First-principles data

formula & symmetry & case & functional & remark & result & experiment \\
\hline
CrNbN & P4/nmm, tetragonal & under biaxial strain of +2.4% in the (001) plane, other dimensions fixed & PET-OMat-S (machine-learned potential) & - & E_strain 26.81 meV per atom; average in-plane stress (tensile positive) 14.81 GPa & - \\
ordered In₀.₅Al₀.₅N & R3m, rhombohedral & uniaxial [0001] strain of -0.8% & PBE & - & calculated lowest direct band-gap energy E_dir 0.551 eV & In0.5Al0.5N (alloy, wurtzite, P63mc): optical gap = 2.56 eV (film, sputtered on sapphire, degenerate n-type 10^20-10^21 cm-3, Burstein-Moss shifted) \\
tetragonal perovskite barium titanate & - & at a pressure of 2 GPa & PBEsol & - & calculated lowest direct band-gap energy E_dir 2.106 eV & BaTiO3 (tetragonal, P4mm) at ambient pressure: smallest direct gap = 3.05 eV (single crystal, 298 K, from k^2 extrapolation, optical absorption edge) \\
VGaCGe & P3m1, trigonal & at a pressure of 3 GPa & PBEsol & - & electronic DOS in a window of about ±0.2 eV centered on the Fermi energy 0.641 states/eV per atom; spin polarization ratio near the Fermi energy 2.66 % & - \\
rock-salt calcium sulfide & Fm3̄m, cubic & - & PBEsol & without LO-TO splitting & highest optical phonon frequency at Γ 230 cm^-1 & highest zone-centre phonon = 229 cm⁻¹ (single crystal, infrared reflection) \\
AgFeNdSi₃ & P6̄m2, hexagonal & - & PBE & - & average volume per atom 16.5 Å3/atom & - \\
P (phosphorus) & Cmce, orthorhombic & under biaxial strain of +0.8% in the (010) plane & PBE+D3(BJ) & - & calculated electronic band gap 0.00 eV & unstrained P (A17, Cmce): band gap = 0.3 eV \\
Sc2TaNbO8 & P2 & +6.75% shear strain between [010] and [100] & optB88-vdW & - & conduction-band effective mass 2.23 m₀ & - \\
Nb₃Hf₅N₈ & P2/m, monoclinic & ε = -1.5% along [100], all other strain components zero & PBE & - & mean distance to the closest neighbouring atom 2.202 Å; shortest bond length from N to its first coordination sphere 2.173 Å; longest center-to-vertex distance in the N coordination polyhedron 2.335 Å & - \\
BiTeF & P63mc & - & PBEsol+D3(BJ) & - & bulk modulus B 43 GPa & - \\
AlIn₂Sc₂N₅ & I4mm, tetragonal & - & SCAN & - & hole effective mass mh* harmonically averaged over directions 0.644 m₀ & - \\
CoFe & P-6m2 & -1.5% biaxial strain in the (0001) plane & SevenNet-l3i5 (machine-learned potential) & without LO-TO splitting & highest optical phonon frequency at Γ 303 cm^-1 & - \\
P2Se3 & P21/c & - & revPBE+D3(BJ) & - & calculated lowest direct band-gap energy E_dir 0.946 eV & - \\
Bi₂Te₃ (bismuth telluride) & - & two-dimensional structure, under an in-plane biaxial strain of +2% & PW91 & - & E_vac − E_CBM 4.74 eV & - \\
α-tin & - & at a pressure of 0.5 GPa & GFN1-xTB (tight binding) & - & average volume per atom 34.1 Å3/atom & Sn (Fd-3m) at ambient pressure: volume = 34.19 Å³/atom (diffraction) \\
marcasite-type ruthenium diarsenide & Pnnm, orthorhombic & under biaxial strain of +1.6% in the (001) plane & PBEsol & - & E_strain 10.69 meV per atom; average in-plane stress (tensile positive) 6.487 GPa & - \\
Na3AgH4O4 & Cm & - & HSE06@PBE & - & calculated lowest direct band-gap energy E_dir 3.012 eV & - \\
potassium calcium fluoride fluoroperovskite & Pm3̄m, cubic & - & LDA & - & lowest Γ-point phonon frequency excluding acoustic modes (imaginary reported as negative) -65.77 cm^-1 & - \\
BiScSTe2 & - & sheet, +1% biaxial strain in its plane & r²SCAN & doubtful & valence band maximum below the vacuum level 6.31 eV & - \\
Bi₂Te₂S & - & two-dimensional structure, uniaxial strain of +3.6% parallel to the shortest primitive vector & RPBE+D3 & - & E_vac − E_CBM 4.63 eV & - \\
Zn3In2Te6 & P3m1 & - & SevenNet-l3i5+D3(BJ) (machine-learned potential) & without LO-TO splitting & highest optical phonon frequency at Γ 188 cm^-1 & - \\
Mo3WS8 & Pmm2 & - & GFN1-xTB (tight binding) & doubtful: it relaxed to a cell whose proportions differ from the given one's by over 8% & hole effective mass mh* harmonically averaged over directions 0.943 m₀ & - \\
NbTaLi₂O₆ & R3̄, rhombohedral & under biaxial strain of +2% in the (101̄0) plane & PBE & - & E_strain 7.866 meV per atom; average in-plane stress (tensile positive) 6.036 GPa & - \\
2H-aluminum phosphide & - & - & PBE & without LO-TO splitting & highest optical phonon frequency at Γ 426 cm^-1 & - \\
Al₄La & I4/mmm, tetragonal & - & PBE+D3(BJ) & - & average volume per atom 20.6 Å3/atom & - \\
GaTeCl & - & two-dimensional structure & PW91 & - & E_vac − E_CBM 4.28 eV & - \\
SbSe₃ & P4/mmm, tetragonal & - & PBE+D3(BJ) & - & formation enthalpy 0.10 eV/atom & - \\
open-framework silicon (Si24) & Cmcm, orthorhombic & under biaxial strain of -2.25% in the (001) plane & spline MEAM (force field) & without LO-TO splitting & highest optical phonon frequency at Γ 622 cm^-1 & unstrained Si (diamond cubic, Fd-3m): highest zone-centre phonon = 520 cm⁻¹ (single crystal, micro-Raman) \\
HfNbO₄ & Cmmm, orthorhombic & - & PBE & without LO-TO splitting & highest optical phonon frequency at Γ 735 cm^-1 & - \\
SnNiCu₂ & Cmcm, orthorhombic & under biaxial strain of -1% in the (001) plane & PBE & - & average volume per atom 13.8 Å3/atom & unstrained SnNiCu2 (Fm-3m): volume = 13.26 Å³/atom (diffraction) \\
Si₄C₃Ge & P3m1, trigonal & at a pressure of 1.5 GPa & LDA & - & electronic DOS in a window of about ±0.2 eV centered on the Fermi energy 0.222 states/eV per atom & - \\
ordered Ge₀.₂₅Si₀.₇₅O₂ & Immm, orthorhombic & under biaxial strain of +2.25% in the (001) plane & PBE & - & E_strain 18.79 meV per atom; average in-plane stress (tensile positive) 14.98 GPa & - \\